Computed values

CsInMoS4 (cesium indium molybdenum sulfide) (space group F-43m) by HSEsol -> calculated band gap 1.4 eV
As1 Ga2 In3 Sb4 (space group R3m), under biaxial strain of -2.4% in the (0001) plane, other dimensions fixed by vdW-DF-cx -> calculated band gap 0.0 eV
CaMgSi (calcium magnesium silicide) (space group Pnma), +2.4% axial strain in the [001] direction by PBEsol -> calculated band gap 0.0 eV [expt.: unstrained CaMgSi (Pnma): band gap 0.26 eV (photoemission)]
3R-MoSSe, (0001) plane strained biaxially by -1% by HSE06@PBE -> calculated band gap 1.1 eV [expt.: MoSSe (P3m1): band gap 1.96 eV (film, 1 layer, 13 K, scanning tunnelling spectroscopy)]
Al2 C1 O1 (space group P-6m2) by HSE06 -> calculated band gap 2.9 eV
HfSnO4 (hafnium tin oxide) (space group P-4m2) by GW (G₀W₀@LDA) -> calculated band gap 3.4 eV
GeSiO4 (space group Cmmm), +2% uniaxial strain along [001] by HSE06@PBE -> calculated band gap 4.7 eV
Ba4MgZnAs4 (barium magnesium zinc arsenide) (space group I222) by PBE -> calculated band gap 0.7 eV
InGaAl2Sb4 (space group P3m1), -3% biaxial strain in the (0001) plane by PBE -> calculated band gap 0.2 eV
S3 Se1 Zn4 (space group Pm), -0.75% axial strain in the [001] direction by LDA -> calculated band gap 1.6 eV
Sr2IrO4 (strontium iridium oxide) (space group I4/mmm), under 1.5 GPa by LDA -> calculated band gap 0.0 eV [expt.: Sr2IrO4 (I41/acd) at ambient pressure: optical gap 0.3 eV (298 K, approximate value, optical conductivity)]
LiC (lithium carbide) (space group Immm), +3% axial strain in the [001] direction by r2SCAN -> calculated band gap 3.7 eV